How well do first-principles methods describe Cs2HgB9Se9 (P-1)?

Volume
- calculated, DFT-r2SCAN: 25.93 Å³/atom
- expt.: 24.61 Å³/atom (diffraction)